Relaxed structures from a DFT study of interstitial F in Sb2Se3 (Pnma)

They can include metastable forms and reference structures, such as a clean host or a free molecule. Learned potentials proposed many of the starting structures, and made any amorphous part.

A periodic cell (1 F, 48 Sb and 72 Se atoms, charge -1), relaxed in r2SCAN+rVV10 with forces of up to 0.12 eV/Å left:
121
Lattice="0 11.9659 11.609 0 11.9659 -11.609 -12.0115 0 11.609" pbc="T T T"
Se -0.62 14.946 -7.368
Se -0.645 10.958 -7.327
Sb -1.731 8.89 -5.451
Sb -1.735 12.902 -5.423
Sb -6.345 10.982 -3.829
Se -2.547 6.973 -3.603
Se -2.527 10.959 -3.615
Se -2.539 14.957 -3.604
Se -8.527 10.985 -2.287
Sb -0.318 14.896 -2.185
Sb -0.371 2.987 -2.07
Sb -0.374 6.942 -2.079
Sb -0.335 10.883 -2.107
Sb -0.264 19.027 -2.065
Se -5.377 8.968 -1.538
Se -5.342 12.96 -1.534
Se -5.344 16.958 -1.542
Se -1.502 17.02 -0.784
Se -1.53 4.976 -0.665
Se -1.53 8.951 -0.674
Se -1.475 12.896 -0.727
Se -1.526 20.945 -0.684
Sb -7.774 8.953 -0.493
Sb -7.717 12.97 -0.475
Sb -4.259 6.979 0.409
Sb -4.275 10.956 0.369
Sb -4.28 18.977 0.371
Sb -4.12 14.963 0.531
Se -10.452 10.959 0.573
Se -6.658 6.967 1.44
Se -6.649 10.954 1.445
F -1.359 15.023 1.375
Se -6.57 14.96 1.462
Sb -0.055 16.746 1.578
Sb -11.636 12.954 1.937
Se -3.495 4.986 2.217
Se -3.478 8.96 2.205
Se -3.483 12.919 2.238
Se -3.508 17.018 2.239
Se -3.475 20.964 2.199
Se -9.498 8.926 3.466
Se -9.471 12.933 3.509
Se -9.466 16.955 3.507
Sb -5.682 4.985 3.791
Sb -5.65 8.968 3.778
Sb -5.684 12.957 3.768
Sb -5.701 16.967 3.795
Sb -5.647 20.961 3.774
Se -0.632 6.979 4.266
Se -0.661 10.979 4.262
Se -0.627 14.949 4.34
Se -0.674 18.927 4.282
Se -4.468 2.998 5.129
Se -4.469 6.967 5.131
Se -4.471 10.957 5.121
Se -4.479 14.963 5.097
Se -4.473 18.965 5.121
Se -4.46 22.956 5.125
Sb -10.25 6.868 5.216
Sb -10.259 10.863 5.279
Sb -10.257 14.952 5.286
Sb -10.256 19.001 5.294
Sb -1.724 5.017 6.211
Sb -1.731 9.015 6.184
Sb -1.721 12.985 6.181
Sb -1.712 16.924 6.159
Se -7.527 0.997 6.4
Se -7.518 4.985 6.406
Se -7.536 8.958 6.386
Se -7.537 12.96 6.378
Se -7.529 16.959 6.382
Se -7.532 20.958 6.386
Se -11.381 8.95 7.248
Se -11.375 4.976 7.275
Se -11.381 12.961 7.286
Se -11.357 16.941 7.269
Sb -6.356 10.955 7.717
Sb -6.349 14.951 7.748
Sb -6.351 18.962 7.733
Sb -6.344 2.987 7.762
Sb -6.331 6.964 7.775
Se -2.489 6.987 8.006
Se -2.549 10.95 8.013
Se -2.54 14.95 8.008
Se -8.516 2.992 9.32
Se -8.517 6.969 9.323
Se -8.523 10.967 9.291
Se -8.524 14.957 9.289
Se -8.527 18.945 9.291
Sb -0.36 11.006 9.52
Se -5.359 12.973 10.048
Se -5.368 8.994 10.067
Se -5.361 16.949 10.054
Se -1.526 12.961 10.938
Sb -7.716 4.976 11.128
Sb -7.755 8.976 11.117
Sb -7.733 12.949 11.104
Sb -7.737 16.953 11.114
Sb -4.25 10.992 12.016
Sb -4.258 14.971 12.009
Se -10.425 14.955 12.145
Se -10.486 18.932 12.139
Se -10.461 2.986 12.199
Se -10.458 6.979 12.194
Se -10.452 10.958 12.169
Se -6.646 10.989 13.045
Se -6.652 14.963 13.039
Se -6.656 7.003 13.051
Sb -11.811 13.011 13.31
Sb -11.666 20.888 13.418
Sb -11.654 8.991 13.495
Sb -11.641 4.982 13.55
Se -3.484 12.979 13.823
Se -9.531 12.987 15.035
Se -9.566 16.93 15.041
Se -9.488 9.003 15.105
Sb -5.665 12.977 15.397
Sb -10.176 14.986 16.793
Sb -10.267 11.064 16.858
Se -11.358 9 18.841
Se -11.386 12.948 18.905

A periodic cell (1 F, 48 Sb and 72 Se atoms, charge +1), relaxed in r2SCAN+rVV10:
121
Lattice="0 11.9659 11.609 0 11.9659 -11.609 -12.0115 0 11.609" pbc="T T T"
Se -0.633 14.846 -7.395
Se -0.665 10.756 -7.191
Sb -1.745 12.905 -5.42
Sb -1.813 8.915 -5.253
Sb -6.403 10.954 -3.801
Se -2.513 14.89 -3.604
Se -2.56 6.959 -3.487
Se -2.538 10.955 -3.533
Sb -0.37 3.212 -2.445
Se -8.578 10.943 -2.23
Sb -0.374 10.963 -1.96
Sb -0.367 14.88 -2.008
Sb -0.351 18.786 -2.04
Sb -0.38 7.062 -1.921
Se -5.388 8.955 -1.5
Se -5.464 12.949 -1.468
Se -5.331 16.944 -1.51
Se -1.515 20.753 -0.665
Se -1.408 5.032 -0.643
Se -1.583 9.034 -0.575
Se -1.574 12.947 -0.623
Se -1.555 16.839 -0.649
Sb -7.761 8.936 -0.427
Sb -7.845 12.936 -0.426
Sb -4.258 6.968 0.431
Sb -4.32 10.958 0.444
Sb -4.26 18.928 0.438
Sb -4.313 14.935 0.461
Se -10.553 10.69 0.697
Se -6.64 6.951 1.489
Se -6.702 10.936 1.5
Se -6.687 14.948 1.529
Se -3.448 4.97 2.235
Se -3.506 8.967 2.247
Sb -11.804 12.531 2.299
Se -3.509 12.931 2.255
Se -3.494 16.917 2.252
Se -3.447 20.926 2.26
Se -9.54 8.837 3.524
Se -9.511 12.886 3.461
Se -9.402 16.931 3.544
Sb -5.623 4.962 3.797
Sb -5.666 8.945 3.821
Sb -5.677 12.934 3.817
Sb -5.681 16.941 3.802
Sb -5.629 20.932 3.809
Se -0.618 6.915 4.245
Se -0.667 10.959 4.375
Se -0.703 14.918 4.378
Se -0.683 18.845 4.372
Se -4.48 2.978 5.198
Sb -10.233 6.934 5.249
Se -4.47 6.954 5.173
Se -4.484 10.941 5.185
Se -4.51 14.928 5.163
Se -4.472 18.918 5.177
Se -4.474 22.924 5.202
Sb -10.264 14.872 5.279
Sb -10.257 18.875 5.35
Sb -10.307 10.818 5.493
Sb -1.825 16.988 6.148
Sb -1.731 4.89 6.177
Sb -1.737 8.886 6.231
Sb -1.798 12.889 6.287
Se -7.581 0.984 6.44
Se -7.575 4.969 6.429
Se -7.554 8.944 6.414
Se -7.567 12.925 6.413
Se -7.545 16.933 6.429
Se -7.55 20.923 6.432
Se -11.351 12.895 7.226
Se -11.348 16.855 7.207
Se -11.478 5.01 7.339
Se -11.367 8.927 7.303
Sb -6.432 2.973 7.811
Sb -6.381 6.945 7.783
Sb -6.364 10.939 7.763
Sb -6.372 14.92 7.761
Sb -6.363 18.925 7.79
Se -2.516 6.862 8.002
Se -2.685 14.94 8.019
Se -2.5 10.868 8.115
Se -8.532 10.945 9.346
Se -8.532 14.926 9.347
Se -8.533 18.904 9.348
Se -8.606 2.997 9.394
Se -8.538 6.982 9.358
Sb -0.266 10.772 9.602
Se -5.333 8.955 10.11
Se -5.335 12.937 10.079
Se -5.334 16.925 10.088
Se -1.419 12.79 10.926
Sb -7.718 8.961 11.147
Sb -7.712 12.941 11.129
Sb -7.713 16.923 11.143
Sb -7.712 4.981 11.16
Se -11.498 1.977 11.677
Sb -4.225 14.957 12.04
Sb -4.24 10.937 12.073
Se -10.453 7.194 12.246
Se -10.469 14.876 12.219
Se -10.45 18.748 12.186
F -10.112 4.131 12.256
Se -10.478 10.999 12.252
Se -6.625 6.985 13.123
Se -6.611 10.956 13.117
Se -6.601 14.931 13.082
Sb -11.445 5.072 13.442
Sb -11.721 20.666 13.478
Sb -11.697 9.054 13.649
Sb -11.695 12.94 13.578
Sb -11.68 16.823 13.559
Se -3.454 12.952 13.867
Se -9.507 16.854 15.142
Se -9.5 8.997 15.187
Se -9.533 12.938 15.192
Sb -5.627 12.948 15.423
Sb -10.275 10.914 16.999
Sb -10.296 14.88 16.969
Se -11.364 8.866 18.883
Se -11.425 12.937 18.973

A periodic cell (1 F, 48 Sb and 72 Se atoms, charge -1), relaxed in r2SCAN+rVV10:
121
Lattice="0 11.9659 11.609 0 11.9659 -11.609 -12.0115 0 11.609" pbc="T T T"
Se -0.629 10.944 -7.271
Se -0.631 14.959 -7.298
Sb -1.755 12.859 -5.3
Sb -1.757 8.849 -5.239
Sb -6.363 10.941 -3.8
Se -2.446 6.951 -3.454
Se -2.512 10.912 -3.498
Se -2.545 14.922 -3.527
Se -8.532 10.943 -2.225
Sb -0.376 18.93 -1.955
Sb -0.383 14.933 -1.95
Sb -0.352 10.905 -1.841
Sb -0.126 3.072 -1.663
Se -5.356 8.959 -1.451
Se -5.361 12.94 -1.467
Se -5.424 16.945 -1.481
Se -1.534 8.949 -0.561
Se -1.567 12.943 -0.59
Se -1.561 16.941 -0.606
Se -1.558 20.943 -0.594
Se -1.589 4.984 -0.544
Sb -7.752 8.958 -0.421
Sb -7.738 12.935 -0.399
Sb -4.273 6.987 0.481
Sb -4.249 10.963 0.482
Sb -4.296 14.961 0.465
Sb -4.293 18.948 0.47
Se -10.482 10.956 0.656
Se -6.649 6.976 1.538
Se -6.644 10.953 1.525
Se -6.674 14.945 1.513
Sb -11.692 12.884 2.083
Se -3.484 4.985 2.306
Se -3.487 8.976 2.297
Se -3.489 12.974 2.278
Se -3.499 16.949 2.268
Se -3.489 20.927 2.275
Se -9.465 8.973 3.582
Se -9.488 12.957 3.589
Se -9.464 16.946 3.586
Sb -5.66 4.994 3.848
Sb -5.668 12.981 3.827
Sb -5.664 16.957 3.833
Sb -5.673 20.936 3.822
Sb -5.656 8.999 3.861
Se -0.644 6.957 4.327
Se -0.618 14.934 4.296
Se -0.622 18.951 4.295
Se -0.643 10.986 4.352
Se -4.479 2.993 5.214
Se -4.478 6.992 5.213
Se -4.472 10.989 5.204
Se -4.483 14.962 5.192
Se -4.49 18.951 5.187
Se -4.47 22.924 5.201
Sb -10.293 6.945 5.424
Sb -10.278 10.895 5.423
Sb -10.275 14.897 5.402
Sb -10.278 18.982 5.393
Sb -1.753 4.971 6.31
Sb -1.749 9.036 6.305
Sb -1.743 13.056 6.36
Sb -1.828 16.961 6.396
Se -7.544 20.91 6.447
Se -7.534 0.97 6.464
Se -7.535 4.978 6.491
Se -7.534 8.979 6.47
Se -7.543 12.969 6.459
Se -7.536 16.94 6.456
Se -11.373 4.983 7.235
Se -11.337 8.957 7.304
Se -11.369 12.949 7.307
Se -11.393 16.943 7.358
Sb -6.328 2.968 7.816
Sb -6.319 6.977 7.805
Sb -6.359 10.97 7.815
Sb -6.336 14.951 7.799
Sb -6.332 18.93 7.798
Se -2.542 6.991 8.083
Se -2.52 10.998 8.103
Se -2.453 14.985 8.156
Se -8.522 2.937 9.359
Se -8.509 7.037 9.363
Se -8.528 10.984 9.39
Se -8.518 14.96 9.378
Se -8.515 18.937 9.376
Sb -0.356 10.989 9.736
Sb -12.003 6.794 9.993
F -10.689 5.011 10.204
Se -5.357 8.999 10.15
Se -5.356 12.977 10.161
Se -5.359 16.951 10.156
Se -1.553 12.968 11.039
Sb -7.865 4.979 11.08
Sb -7.734 8.993 11.217
Sb -7.752 12.971 11.19
Sb -7.752 16.948 11.188
Sb -4.247 10.978 12.086
Sb -4.272 14.954 12.099
Se -10.523 2.928 12.333
Se -10.491 10.968 12.272
Se -10.485 14.952 12.263
Se -10.479 18.936 12.259
Se -10.507 7.041 12.361
Se -6.669 6.982 13.133
Se -6.636 10.98 13.134
Se -6.647 14.962 13.149
Sb -11.729 9.058 13.667
Sb -11.653 13.004 13.683
Sb -11.639 16.953 13.661
Sb -11.637 20.909 13.672
Sb -11.684 4.964 13.782
Se -3.484 12.966 13.909
Se -9.513 8.97 15.196
Se -9.468 12.946 15.191
Se -9.466 16.944 15.188
Sb -5.654 12.957 15.477
Sb -10.279 11.018 17.02
Sb -10.285 14.988 17.025
Se -11.373 8.97 18.935
Se -11.337 12.975 18.926

A periodic cell (1 F, 24 Sb and 36 Se atoms, charge -1), relaxed in r2SCAN+rVV10 with forces of up to 0.16 eV/Å left:
61
Lattice="0 0 -11.609 0 -11.9659 0 -12.0115 0 0" pbc="T T T"
Sb -4.204 -8.991 -11.111
Sb -4.289 -4.979 -11.114
Sb -4.261 -0.931 -11.105
Se -10.513 -9.026 -10.998
Se -10.507 -5.038 -11.024
Se -10.507 -1.043 -11.029
Se -6.653 -8.994 -10.261
Se -6.704 -5.004 -10.172
Se -6.7 -1 -10.197
Sb -11.776 -11.018 -9.72
Sb -11.748 -7.017 -9.688
Sb -11.708 -3.035 -9.701
Se -3.552 -10.959 -9.353
Se -3.5 -2.977 -9.37
Se -3.543 -6.993 -9.349
Se -9.58 -11.044 -8.143
Se -9.548 -6.971 -8.142
Se -9.54 -3.015 -8.116
Sb -5.66 -2.921 -7.673
Sb -5.805 -6.984 -7.612
Sb -6.033 -10.716 -7.534
F -7.353 -9.016 -7.334
Se -0.619 -8.983 -7.346
Se -0.686 -4.987 -7.338
Se -0.694 -1.011 -7.33
Se -4.449 -4.951 -6.457
Sb -10.189 -9.012 -6.402
Se -4.425 -8.922 -6.441
Se -4.488 -0.948 -6.429
Sb -10.302 -5.016 -6.308
Sb -10.305 -1.042 -6.304
Sb -1.729 -10.952 -5.411
Sb -1.729 -6.963 -5.399
Sb -1.791 -2.965 -5.396
Se -7.535 -11.053 -5.161
Se -7.507 -6.948 -5.195
Se -7.55 -3.023 -5.246
Se -11.363 -10.975 -4.37
Se -11.361 -6.992 -4.37
Se -11.4 -3.006 -4.365
Sb -6.375 -4.973 -3.782
Sb -6.327 -1.076 -3.834
Sb -6.37 -8.956 -3.733
Se -2.493 -8.968 -3.586
Se -2.512 -4.998 -3.586
Se -2.501 -0.979 -3.589
Se -8.586 -8.979 -2.316
Se -8.58 -4.986 -2.307
Se -8.548 -1.026 -2.326
Sb -0.31 -0.985 -2.058
Sb -0.323 -8.943 -2.037
Sb -0.332 -4.958 -2.04
Se -5.383 -10.979 -1.61
Se -5.409 -6.981 -1.629
Se -5.393 -3.007 -1.541
Se -1.515 -10.945 -0.704
Se -1.531 -6.945 -0.688
Se -1.539 -2.959 -0.697
Sb -7.732 -10.996 -0.482
Sb -7.746 -6.982 -0.472
Sb -7.757 -2.985 -0.471

A periodic cell (1 F, 48 Sb and 72 Se atoms, charge -1), relaxed in r2SCAN+rVV10 with forces of up to 0.12 eV/Å left:
121
Lattice="0 11.9659 11.609 0 11.9659 -11.609 -12.0115 0 11.609" pbc="T T T"
Se -0.673 10.94 -7.273
Se -0.601 14.952 -7.298
Sb -1.773 8.971 -5.336
Sb -1.729 12.966 -5.341
Sb -6.393 10.976 -3.768
Se -2.542 6.978 -3.513
Se -2.53 10.981 -3.538
Se -2.52 14.96 -3.544
Se -8.558 10.973 -2.227
Sb -0.363 2.987 -1.957
Sb -0.348 10.972 -1.984
Sb -0.353 14.95 -1.976
Sb -0.355 18.926 -1.983
Sb -0.372 6.985 -1.944
Se -5.389 8.994 -1.472
Se -5.376 12.961 -1.498
Se -5.391 16.968 -1.51
Se -1.553 4.988 -0.598
Se -1.557 8.992 -0.614
Se -1.533 12.965 -0.625
Se -1.543 16.947 -0.618
Se -1.542 20.922 -0.611
Sb -7.751 9.034 -0.389
Sb -7.728 12.977 -0.386
Sb -4.278 7.075 0.492
Sb -4.28 18.875 0.517
Sb -4.259 11.081 0.569
Sb -4.193 14.92 0.571
Se -10.496 10.95 0.652
Se -6.643 14.96 1.441
Se -6.673 6.985 1.497
Se -6.696 10.979 1.493
Sb -11.718 12.953 1.985
Se -3.482 5.025 2.273
Se -3.505 9.021 2.306
Se -3.574 12.988 2.336
Se -3.529 16.927 2.332
Se -3.484 20.92 2.28
Se -9.532 12.903 3.545
Se -9.505 16.988 3.541
Se -9.504 8.955 3.575
Sb -5.642 5.017 3.848
Sb -5.646 20.936 3.875
Sb -5.664 9.052 3.955
Sb -5.775 16.933 4.028
Sb -6.075 13.206 4.15
Se -0.658 6.997 4.327
Se -0.665 10.981 4.347
Se -0.659 14.953 4.348
Se -0.659 18.927 4.349
F -7.369 14.896 4.381
Se -4.467 3.012 5.196
Se -4.467 7.004 5.215
Se -4.502 11 5.249
Se -4.433 14.975 5.232
Se -4.446 18.966 5.213
Se -4.466 22.942 5.2
Sb -10.177 14.956 5.277
Sb -10.279 6.967 5.381
Sb -10.301 10.946 5.391
Sb -10.289 18.952 5.39
Sb -1.728 4.981 6.256
Sb -1.779 8.985 6.274
Sb -1.752 12.959 6.275
Sb -1.749 16.957 6.293
Se -7.553 0.993 6.442
Se -7.553 4.978 6.449
Se -7.551 20.94 6.448
Se -7.544 8.966 6.459
Se -7.529 12.897 6.542
Se -7.494 17.005 6.488
Se -11.382 4.983 7.337
Se -11.397 8.959 7.316
Se -11.361 12.961 7.314
Se -11.358 16.95 7.303
Sb -6.389 2.979 7.839
Sb -6.286 10.888 7.823
Sb -6.379 6.937 7.852
Sb -6.35 15.002 7.916
Sb -6.356 19.004 7.876
Se -2.532 6.959 8.072
Se -2.533 10.965 8.093
Se -2.534 14.955 8.101
Se -8.558 2.992 9.378
Se -8.56 6.992 9.381
Se -8.507 10.968 9.377
Se -8.551 14.954 9.377
Se -8.547 18.946 9.389
Sb -0.358 10.944 9.647
Se -5.367 12.976 10.138
Se -5.385 16.95 10.113
Se -5.371 8.955 10.156
Se -1.544 12.952 11.003
Sb -7.745 4.953 11.196
Sb -7.756 8.942 11.195
Sb -7.75 12.936 11.181
Sb -7.754 16.996 11.201
Sb -4.27 10.937 12.088
Sb -4.266 14.973 12.1
Se -10.5 2.985 12.289
Se -10.5 6.995 12.263
Se -10.496 10.984 12.25
Se -10.493 14.954 12.258
Se -10.483 18.926 12.26
Se -6.68 6.968 13.124
Se -6.651 10.971 13.128
Se -6.639 14.967 13.147
Sb -11.703 5.001 13.621
Sb -11.678 8.992 13.606
Sb -11.705 12.972 13.603
Sb -11.69 16.95 13.603
Sb -11.672 20.928 13.61
Se -3.476 12.96 13.883
Se -9.509 8.989 15.179
Se -9.524 12.963 15.177
Se -9.514 16.942 15.18
Sb -5.644 12.983 15.453
Sb -10.283 10.968 16.992
Sb -10.28 14.947 16.99
Se -11.392 8.977 18.925
Se -11.386 12.963 18.941

A periodic cell (1 F, 48 Sb and 72 Se atoms, charge -1), relaxed in r2SCAN+rVV10 with forces of up to 0.11 eV/Å left:
121
Lattice="0 11.9659 11.609 0 11.9659 -11.609 -12.0115 0 11.609" pbc="T T T"
Se -0.622 10.968 -7.322
Se -0.662 14.957 -7.311
Sb -1.731 8.977 -5.389
Sb -1.724 12.962 -5.406
Sb -6.373 10.956 -3.877
Se -2.491 6.982 -3.577
Se -2.508 10.955 -3.581
Se -2.51 14.919 -3.541
Se -8.536 10.979 -2.289
Sb -0.331 2.997 -2.002
Sb -0.309 6.973 -2.001
Sb -0.342 10.952 -2.003
Sb -0.304 14.945 -2.021
Sb -0.284 18.957 -1.988
Se -5.375 8.966 -1.531
Se -5.352 12.977 -1.545
Se -5.383 16.947 -1.478
Se -1.524 4.993 -0.657
Se -1.526 8.958 -0.65
Se -1.517 12.956 -0.662
Se -1.505 16.96 -0.686
Se -1.516 20.96 -0.66
Sb -7.755 8.999 -0.487
Sb -7.739 13.029 -0.521
Sb -4.271 7.005 0.416
Sb -4.266 10.997 0.401
Sb -4.276 14.991 0.391
Sb -4.292 18.935 0.358
Se -10.473 10.989 0.606
Se -6.656 10.995 1.434
Se -6.652 6.965 1.464
Se -6.63 14.938 1.492
Sb -11.662 12.986 1.981
Se -3.459 4.996 2.221
Se -3.516 8.987 2.213
Se -3.46 12.955 2.209
Se -3.461 16.948 2.205
Se -3.463 20.923 2.207
Se -9.485 8.982 3.508
Se -9.485 12.984 3.531
Se -9.5 16.95 3.537
Sb -5.663 4.924 3.674
Sb -5.641 13.017 3.735
Sb -5.629 16.963 3.748
Sb -5.628 20.926 3.75
Sb -5.734 9.064 3.785
Se -0.661 6.987 4.281
Se -0.621 10.986 4.282
Se -0.63 14.964 4.261
Se -0.627 18.946 4.267
Se -4.478 7.057 5.042
Se -4.522 2.931 5.111
Se -4.467 10.991 5.129
Se -4.464 14.971 5.137
Se -4.464 18.942 5.146
Se -4.462 22.913 5.143
Sb -10.262 6.985 5.328
Sb -10.233 10.958 5.328
Sb -10.296 14.964 5.349
Sb -10.296 18.944 5.332
Sb -1.712 9 6.202
Sb -1.735 12.979 6.219
Sb -1.734 16.965 6.216
Sb -1.857 4.99 6.349
Se -7.507 8.955 6.339
Se -7.57 0.961 6.383
Se -7.571 4.971 6.363
Se -7.55 12.95 6.373
Se -7.556 16.933 6.391
Se -7.554 20.92 6.395
Se -11.355 4.993 7.249
F -4.598 5.066 7.19
Se -11.348 8.963 7.257
Se -11.358 12.947 7.275
Se -11.416 16.958 7.292
Sb -5.905 6.722 7.428
Sb -6.278 2.988 7.596
Sb -6.35 10.9 7.631
Sb -6.38 14.933 7.744
Sb -6.374 18.919 7.749
Se -2.508 10.994 8.02
Se -2.504 14.973 8.025
Se -2.476 7.051 8.065
Se -8.509 3.019 9.26
Se -8.455 6.966 9.256
Se -8.512 10.928 9.287
Se -8.533 14.923 9.325
Se -8.54 18.941 9.326
Sb -0.343 10.983 9.598
Se -5.323 8.969 10.1
Se -5.345 12.964 10.102
Se -5.374 16.94 10.066
Se -1.533 12.984 10.95
Sb -7.829 5.033 11.019
Sb -7.762 8.863 11.025
Sb -7.741 12.862 11.1
Sb -7.747 16.938 11.113
Sb -4.266 10.908 11.978
Sb -4.259 14.909 12.014
Se -10.472 2.995 12.226
Se -10.487 6.98 12.232
Se -10.456 10.951 12.213
Se -10.459 14.956 12.2
Se -10.472 18.958 12.212
Se -6.645 6.975 13.076
Se -6.625 10.946 13.068
Se -6.626 14.959 13.111
Sb -11.64 12.958 13.54
Sb -11.664 4.994 13.58
Sb -11.671 8.973 13.59
Sb -11.651 16.954 13.563
Sb -11.66 20.968 13.565
Se -3.459 12.954 13.817
Se -9.487 8.962 15.138
Se -9.473 12.964 15.114
Se -9.479 16.956 15.11
Sb -5.647 12.898 15.329
Sb -10.244 10.972 16.936
Sb -10.264 14.952 16.915
Se -11.345 9.005 18.873
Se -11.354 12.986 18.861

A periodic cell (48 Sb and 72 Se atoms), relaxed in r2SCAN+rVV10:
120
Lattice="0 11.9659 11.609 0 11.9659 -11.609 -12.0115 0 11.609" pbc="T T T"
Se -0.631 10.969 -7.299
Se -0.629 14.954 -7.3
Sb -1.744 8.971 -5.372
Sb -1.744 12.96 -5.377
Sb -6.366 10.958 -3.841
Se -2.525 6.979 -3.561
Se -2.524 10.967 -3.566
Se -2.529 14.954 -3.558
Se -8.533 10.953 -2.259
Sb -0.352 2.983 -1.993
Sb -0.359 6.973 -1.99
Sb -0.36 10.965 -1.991
Sb -0.36 14.951 -1.991
Sb -0.356 18.938 -1.987
Se -5.355 8.971 -1.497
Se -5.367 12.958 -1.495
Se -5.369 16.949 -1.489
Se -1.532 4.98 -0.626
Se -1.537 8.97 -0.628
Se -1.539 12.96 -0.631
Se -1.533 16.945 -0.625
Se -1.522 20.938 -0.623
Sb -7.75 8.966 -0.469
Sb -7.742 12.934 -0.426
Sb -4.253 7.004 0.44
Sb -4.259 10.986 0.436
Sb -4.264 14.96 0.428
Sb -4.258 18.95 0.446
Se -10.457 10.965 0.623
Se -6.635 6.982 1.501
Se -6.646 10.972 1.476
Se -6.648 14.949 1.479
Sb -11.638 12.963 1.978
Se -3.476 12.966 2.247
Se -3.475 16.944 2.248
Se -3.461 4.99 2.253
Se -3.474 8.989 2.25
Se -3.466 20.941 2.254
Se -9.478 8.968 3.558
Se -9.477 12.959 3.559
Se -9.479 16.95 3.559
Sb -5.646 4.998 3.799
Sb -5.64 8.989 3.825
Sb -5.638 12.972 3.823
Sb -5.637 16.954 3.819
Sb -5.65 20.944 3.787
Se -0.631 6.976 4.314
Se -0.636 10.96 4.314
Se -0.635 14.951 4.314
Se -0.635 18.941 4.304
Se -4.474 3.004 5.18
Se -4.47 6.994 5.175
Se -4.459 10.982 5.181
Se -4.458 14.957 5.183
Se -4.477 18.946 5.176
Se -4.479 22.936 5.179
Sb -10.266 6.976 5.361
Sb -10.263 10.965 5.367
Sb -10.261 14.954 5.364
Sb -10.261 18.944 5.364
Sb -1.742 4.974 6.242
Sb -1.741 8.966 6.244
Sb -1.745 12.955 6.247
Sb -1.744 16.949 6.239
Se -7.555 0.985 6.436
Se -7.546 4.977 6.43
Se -7.538 8.973 6.433
Se -7.541 12.951 6.438
Se -7.547 16.931 6.431
Se -7.55 20.926 6.429
Se -11.375 4.979 7.293
Se -11.375 8.97 7.294
Se -11.376 12.957 7.294
Se -11.37 16.948 7.295
Sb -6.364 2.979 7.776
Sb -6.364 6.973 7.781
Sb -6.359 10.962 7.802
Sb -6.366 14.943 7.794
Sb -6.362 18.931 7.772
Se -2.523 6.973 8.053
Se -2.521 10.963 8.057
Se -2.521 14.955 8.053
Se -8.533 2.981 9.355
Se -8.536 6.976 9.355
Se -8.53 10.969 9.363
Se -8.531 14.956 9.367
Se -8.529 18.93 9.356
Sb -0.347 10.96 9.617
Se -5.361 8.969 10.12
Se -5.357 12.961 10.117
Se -5.352 16.949 10.123
Se -1.521 12.957 10.983
Sb -7.762 4.948 11.147
Sb -7.746 8.95 11.163
Sb -7.74 12.955 11.161
Sb -7.735 16.95 11.178
Sb -4.251 10.979 12.057
Sb -4.247 14.98 12.055
Se -10.457 2.99 12.234
Se -10.469 6.978 12.232
Se -10.472 10.965 12.229
Se -10.468 14.946 12.232
Se -10.463 18.934 12.233
Se -6.636 6.974 13.114
Se -6.632 10.964 13.113
Se -6.629 14.965 13.113
Sb -11.644 4.985 13.589
Sb -11.651 8.974 13.589
Sb -11.65 12.962 13.59
Sb -11.648 16.946 13.591
Sb -11.638 20.938 13.588
Se -3.459 12.965 13.863
Se -9.484 8.974 15.163
Se -9.488 12.957 15.164
Se -9.485 16.942 15.167
Sb -5.63 12.975 15.42
Sb -10.266 10.967 16.97
Sb -10.271 14.952 16.975
Se -11.372 8.971 18.907
Se -11.375 12.961 18.906
